Q: What does DFT (r2SCAN) give for a neutral chlorine antisite on the arsenic site (Cl$_\text{As}$) in Ca$_{3}$AsClBr$_{2}$ (P4/mmm, No. 123) (28-atom cell)?
A: The computed largest eigenvalue gap in the neighborhood of the Fermi level is 2.368 eV and the computed HOMO-LUMO energy gap ΔE$_{HL}$ is 0.000 eV.

Q: What does r2SCAN+D3(BJ) give for a neutral Hf interstitial in Hf2Sn2S3Se5 (P3m1) (36-atom cell, from the pure elements)?
A: The defect formation enthalpy ΔH$_{f}$ is -2.5 eV.

Q: What does PET-OMat-S (machine-learned potential) give for a neutral sulfur antisite on the selenium site (S$_\text{Se}$) (site 3 of 4) in Pt$_{2}$TaS$_{2}$Se$_{4}$ (Cm, No. 8) (27-atom cell, from the pure elements) (remark: doubtful: it includes the strain energy of another functional's geometry)?
A: The defect formation enthalpy ΔH$_{f}$ is 0.1 eV.

Q: What does DFT (r2SCAN) give for a (110)-oriented surface of Pt$_{3}$Sb$_{2}$ (Ibam, No. 72) (22.3 Å film)?
A: The surface formation energy is 1.4 J m⁻².

Q: What does DFT-PBEsol give for a (110)-oriented surface of MnW$_{3}$V$_{4}$ (P4/mmm, No. 123) (8.5 Å film)?
A: The electronic DOS in a window of about ±0.2 eV centered on the Fermi energy is 0.872 states/eV per atom.

Task: estimate the hybrid DFT (HSE06) result for a sheet of Mo4S5Se2Te (remark: doubtful).
Answer: EA 3.7 eV

Task: estimate the DFT (r2SCAN) result for Ir$_{4}$V$_{2}$Ti$_{2}$ScY (C222, No. 21).
Answer: polycrystalline transverse sound velocity 2.181 km/s and Debye temperature (elastic) 278.7 K

Q: What does hybrid DFT (HSE06) give for a (110)-oriented surface of FeB-type zirconium monogermanide (3.4 Å film) (remark: doubtful: it includes the strain energy of another functional's geometry)?
A: The surface formation energy is 1.6 J m⁻².

Q: What does DFT (r2SCAN) give for AuUSb$_{2}$ (P4/nmm, No. 129)?
A: The electronic DOS in a window of about ±0.4 eV centered on the Fermi energy is 0.780 states/eV per atom and the maximum atom-resolved spin moment is 2.422 μB.

In experiments on LuVO4 (I41/amd), the volume is 12.80 Å³/atom (298 K, diffraction).
Q: What does DFT-PBEsol give for zircon lutetium vanadate?
A: The cell volume per atom is 13 Å³/atom.

Task: estimate the DFT (LDA) result for strontium gallium sulfide (I422, No. 97).
Answer: hole conductivity effective mass (directional harmonic mean) 0.794 m0, Hill shear modulus 28.50 GPa, polycrystalline Young's modulus (Hill) 71.29 GPa, C$_{11}$ 75.69 GPa, C$_{12}$ 27.78 GPa and C$_{13}$ 26.02 GPa

Q: What does TM give for a substitutional silicon impurity at the niobium site (Si$_\text{Nb}$) in niobium(II) oxide (Pm$\bar{3}$m, No. 221) (1 in 12)?
A: The electronic DOS in a window of about ±0.4 eV centered on the Fermi energy is 0.362 states/eV per atom.